DFT results

Task: estimate the PBE result for Ba2SrTi3O9 in Amm2 (-1.5% biaxial strain in the (001) plane, other dimensions held).
Answer: hole conductivity effective mass (directional harmonic mean) 1.109 m0

Q: What does PET-OMat-S (machine-learned potential) give for rhombohedral Sn<sub>2</sub>Au<sub>3</sub>Ag<sub>3</sub> in R-3m?
A: The E<sub>form</sub> is -0.05 eV atom⁻¹.

Task: estimate the PBEsol result for AuTe2I in Pmma (-2.4% uniaxial strain along [010], other dimensions held) (remark: doubtful).
Answer: N(E) within ~0.2 eV of E<sub>F</sub> 0.103 states/eV per atom

Task: estimate the HSE06@PBE result for trigonal Ge<sub>2</sub>Y<sub>2</sub>Te<sub>5</sub> in P-3m1 (under biaxial strain of +1.5% in the (0001) plane).
Answer: computed E<sub>gap</sub> 1.26 eV

Q: What does PBEsol give for hexagonal SnIn in P6<sub>3</sub>/mmc (under biaxial strain of -0.5% in the (11-20) plane)?
A: The lowest Γ-point phonon frequency excluding acoustic modes (imaginary reported as negative) is 76.75 cm^-1.

Task: estimate the SevenNet-l3i5 (machine-learned potential) result for monoclinic K2O3PbSn in #5.
Answer: E<sub>form</sub> -1.37 eV atom⁻¹

Task: estimate the LDA result for La2ScMo in Pmm2.
Answer: cell volume per atom 22.9 Å³ per atom

Q: What does PBE give for trigonal Cd<sub>2</sub>BaP<sub>2</sub> in P-3m1 (under biaxial strain of +0.5% in the (11-20) plane) (remark: doubtful)?
A: The average high-frequency dielectric constant is 12.44 and the long-wavelength refractive index n<sub>∞</sub> averaged over polarisation directions is 3.527.

Task: estimate the PBEsol result for hexagonal WP in P-6m2.
Answer: N(E) within ~0.2 eV of E<sub>F</sub> 0.374 states/eV per atom and average v<sub>F</sub> 6.938 10⁵ m/s

Q: What does PET-OMat-S (machine-learned potential) give for trigonal InScYN<sub>3</sub> in P3m1?
A: The incompressibility is 162 GPa.

Task: estimate the r2SCAN result for a 2D sheet of InS (biaxially strained in plane by +3%).
Answer: ionisation energy 6.47 eV

Task: estimate the r2SCAN result for orthorhombic Ni<sub>2</sub>Co<sub>2</sub>Fe<sub>3</sub>Mn in Fmmm (remark: doubtful: it includes the strain energy of another functional's geometry).
Answer: E<sub>form</sub> -0.14 eV atom⁻¹

Task: estimate the r2SCAN result for monoclinic Nb<sub>5</sub>TaC<sub>2</sub>N<sub>4</sub> in C2/m (under biaxial strain of -1.6% in the (010) plane).
Answer: computed E<sub>gap</sub> 0.00 eV

Task: estimate the PET-OMat-S+D3(BJ) (machine-learned potential) result for monoclinic AgLiSe in P2<sub>1</sub> (under biaxial strain of +1.5% in the (001) plane) (remark: doubtful).
Answer: strain energy 1.878 meV/atom and avg. in-plane stress (+ = tension) 0.983 GPa

Task: estimate the GW (G0W0@PBE) result for rhombohedral AlGa<sub>3</sub>O<sub>6</sub> in R3.
Answer: computed E<sub>gap</sub> 5.36 eV
In the lab, Al0.5Ga1.5O3 (alloy, monoclinic beta, C2/m) shows a band gap of 5.15 eV (film, XPS energy loss onset).

Task: estimate the RPBE result for cubic GaAs.
Answer: cell volume per atom 25.1 Å³ per atom
Experiment gives it a volume of 22.59 Å³/atom (diffraction).

Q: What does PBEsol give for RuRh in R-3m?
A: The N(E) within ~0.2 eV of E<sub>F</sub> is 1.009 states/eV per atom and the average v<sub>F</sub> is 6.200 10⁵ m/s.

Task: estimate the LDA result for MoSiC2 in P3m1 (-1.5% uniaxial strain along [0001]).
Answer: cell volume per atom 11.2 Å³ per atom

Task: estimate the LDA result for trigonal Ge<sub>3</sub>S<sub>2</sub>Se in P-3m1.
Answer: E<sub>form</sub> -0.30 eV atom⁻¹

Task: estimate the PBE result for tetragonal SnIn<sub>4</sub>Ag<sub>2</sub> in I4mm.
Answer: N(E) within ~0.2 eV of E<sub>F</sub> 0.431 states/eV per atom

Q: What does r2SCAN give for B2 CoGa in Pm-3m?
A: The N(E) within ~0.2 eV of E<sub>F</sub> is 0.525 states/eV per atom and the average v<sub>F</sub> is 2.638 10⁵ m/s.

Task: estimate the SevenNet-0 (machine-learned potential) result for cubic PbSnBa<sub>6</sub>O<sub>2</sub> in Fm-3m.
Answer: cell volume per atom 34.0 Å³ per atom

Task: estimate the HSE06@PBE result for monoclinic ZnCdP<sub>2</sub>S<sub>6</sub> in C2 (under biaxial strain of +2% in the (001) plane).
Answer: computed E<sub>g</sub> (direct) 3.282 eV

Q: What does PBE give for monoclinic W<sub>2</sub>NbTa in P2/m?
A: The smallest first-neighbour distance of tantalum is 2.802 Å and the longest Ta–X distance (X = first-shell neighbor) is 2.811 Å.

Task: estimate the PBEsol result for rhombohedral GeSn<sub>4</sub> in R-3m (uniaxially strained by +2.4% along [010]).
Answer: N(E) within ~0.2 eV of E<sub>F</sub> 0.089 states/eV per atom

Task: estimate the rVV10 result for CdO in P4/nmm.
Answer: mass density 7.271 g cm⁻³, mean nearest-neighbor separation 2.278 Å, length of lattice vector a 4.250 Å, cell parameter along the c axis 3.248 Å and mean Cd-site bond distance (CN = 4) 2.278 Å
Experimentally, CdO (rock-salt, Fm-3m) has a density of 8.15 g/cm³.

Q: What does PET-OMat-S (machine-learned potential) give for SiGe5N8 in Pm (+1.5% uniaxial strain along [001])?
A: The strain energy is 1.915 meV/atom and the tension-positive uniaxial stress is 3.354 GPa.

Task: estimate the PBE result for trigonal Ta<sub>2</sub>N in P-3m1.
Answer: lowest Γ-point phonon frequency excluding acoustic modes (imaginary reported as negative) 96.41 cm^-1

Q: What does LDA give for tetragonal AlGaO<sub>3</sub> in I4/mcm?
A: The computed E<sub>gap</sub> is 0.64 eV.
As measured, AlGaO3 (alloy, R-3c) has a band gap of 6.45 eV (film, XPS energy-loss onset).

Task: estimate the PBE result for tetragonal InNi<sub>2</sub>La<sub>2</sub> in P4/mbm.
Answer: N(E) within ~0.2 eV of E<sub>F</sub> 0.743 states/eV per atom

Task: estimate the SevenNet-l3i5 (machine-learned potential) result for tetragonal Sn<sub>4</sub>HgS<sub>5</sub> in I4/mmm.
Answer: cell volume per atom 24.5 Å³ per atom

Q: What does PBEsol give for tetragonal Pb<sub>2</sub>AgCsI<sub>6</sub> in P4/mmm?
A: The E<sub>form</sub> is -0.62 eV atom⁻¹.